First-principles data

DFT-PBEsol run on Cr3Si-type Nb3Si finished: mean atomic volume = 16.2 Å^3/atom; vs expt.: Nb3Si (Pm-3m): volume = 18.79 Å³/atom (diffraction)
PET-OMAD-S (machine-learned potential) run on Sc2Al5Rh [I4/mmm] finished: mean atomic volume = 16.3 Å^3/atom
DFT-PBEsol run on Mo (molybdenum), (001)-plane biaxial strain: -1.6% finished: mean atomic volume = 15.0 Å^3/atom; vs expt.: unstrained Mo (Im-3m): volume = 15.58 Å³/atom (diffraction)
optB88-vdW run on SnSi3 [P-4m2], (001)-plane biaxial strain: +0.75% finished: mean atomic volume = 24.7 Å^3/atom
DFT-PBEsol run on GaAlSb2 [P-4m2] finished: mean atomic volume = 29.0 Å^3/atom
Tersoff (force field) run on 3C-carborundum [F-43m], -1% axial strain in the [001] direction finished: mean atomic volume = 10.3 Å^3/atom; vs expt.: unstrained SiC (F-43m): volume = 10.35 Å³/atom (diffraction)
DFT-PBEsol run on CoPtIrAl3 [P4mm] finished: mean atomic volume = 13.0 Å^3/atom
DFT-PBEsol run on 4H-elemental silver [P63/mmc], pressure: 2.5 GPa finished: mean atomic volume = 16.4 Å^3/atom; vs expt.: Ag (P63/mmc) at ambient pressure: volume = 18.04 Å³/atom (diffraction)
DFT-r2SCAN run on Ti3Ni2 [P-3m1] (remark: doubtful) finished: mean atomic volume = 15.2 Å^3/atom
DFT-PBEsol run on epsilon-iron monosilicide [P213], pressure: 16 GPa finished: mean atomic volume = 10.1 Å^3/atom
PBE+D3 run on BaSn [Cmcm] finished: mean atomic volume = 39.2 Å^3/atom; vs expt.: volume = 38.53 Å³/atom (diffraction)
DFT-PBE run on c-boron nitride, (111)-plane biaxial strain: -1% finished: mean atomic volume = 5.9 Å^3/atom; vs expt.: unstrained BN (F-43m): volume = 5.91 Å³/atom (diffraction)
DFT-PBE run on CsCaH3 (caesium calcium hydride) [Pm-3m] finished: mean atomic volume = 19.8 Å^3/atom
DFT-PBEsol run on rock-salt barium sulphide [Fm-3m], (111)-plane biaxial strain: -0.75% finished: mean atomic volume = 31.6 Å^3/atom; vs expt.: unstrained BaS (Fm-3m): volume = 32.58 Å³/atom (diffraction)
MACE-MPA-0 (machine-learned potential) run on TaCo2Ag [P4/mmm] finished: mean atomic volume = 13.7 Å^3/atom
EAM (force field) run on Heusler ZrPd2Al finished: mean atomic volume = 17.9 Å^3/atom